crystal, space group, case, theory, result, measured
ordered Zr₀.₅Ti₀.₅Si₂(010) slab, No. 38, film 5.4 angstroms in thickness, DFT-LDA, workfunction 4.61 eV, -
GeSi₂O₆, No. 5, "neutral Ge monovacancy (V_Ge), supercell size: 36 atoms, reference: pure elements", DFT (PBEsol), E_f 12.96 eV, -
CuAuSn, I4/mmm, "(001) surface, 6.5 Å film", DFT (PBE), mean nearest-neighbour distance 2.742 angstrom; slab thickness between the outermost nuclei 3.907 angstrom; minimum distance between any two atoms 2.686 angstrom, -
LiSbTe2, P-421m, "(100) surface, 3.7 Å film", DFT (r2SCAN), workfunction 5.04 eV, -
Sn2SSe3, C2/m, "sheet, 1 layer", rSCAN, harmonic mean of the directional hole effective masses 0.359 m0, -
YRh₂Si₂, No. 139, "Co-for-Rh substitution (Co_Rh), on 1 of 10 sublattice sites", DFT (r2SCAN), lattice parameter a 4.026 angstrom; unit cell dimension c 9.927 angstrom; average distance from the dopant site to its 4 nearest neighbors 2.316 angstrom; lattice volume change on a per-atom basis -1.036 %, -
beta-silicon nitride(0001) slab, -, film 4.4 angstroms in thickness, PBE0@PBE, "calculated direct gap Eg,dir 3.496 eV", bulk Si3N4 (Fd-3m): band gap 5.05 eV
TaNbC2, P-6m2, -, SevenNet-0 (machine-learned potential), compression modulus 263 GPa, -